Calculated properties

* Y2C3N6 in No. 12: PET-OMat-S (machine-learned potential) B0 98 GPa
* Mg2SnSiP4 in No. 82, (100)-oriented surface, 14.5 Å slab: DFT-PBEsol ionisation energy 5.12 eV
* Sc2NbZn in No. 123: DFT-PBEsol (remark: without LO-TO splitting) highest phonon wavenumber at q = 0 (without LO–TO splitting) 230 cm^-1
* Ag3Sn4 in No. 12: SevenNet-l3i5 (machine-learned potential) B0 55 GPa
* MgGa2Al2 in No. 139: PET-OMat-S (machine-learned potential) lowest optical-branch frequency at the BZ center (negative for an imaginary mode) 26.25 cm^-1
* hexagonal mercury oxide, Se_Hg center, substituted fraction x = 1/12: DFT-r2SCAN (remark: doubtful: it includes the strain energy of another functional's geometry) ΔE_sub 0.95 eV
* CaNi2 in No. 194, (10-10)-oriented surface, 4.3 Å slab: DFT-r2SCAN calculated electronic band gap 0.00 eV; vs measured: bulk CaNi2 (Fd-3m): band gap 0 eV (a metal, no gap)
* Pd2Au in I4/mmm, neutral Pd vacancy, 27-atom cell, Pd-rich: DFT-r2SCAN formation enthalpy 1.20 eV
* Ga3AlTeSe3 in No. 156, Br_Te center (next to 3 Al), substituted fraction x = 1/6: DFT (LDA) calculated HOMO-LUMO gap 0.000 eV
* PdGaF6 in No. 2: DFT-PBEsol DOS within ~0.4 eV of EF 0.399 states/eV per atom
* Sc6Sn2O in No. 225, (111)-oriented surface, 20.5 Å slab: MACE-MPA-0 (machine-learned potential) surface energy σ 1.09 J m-2
* ZrMn2B2 in No. 139, (100)-oriented surface, 11.8 Å slab: HISS calculated electronic band gap 0.00 eV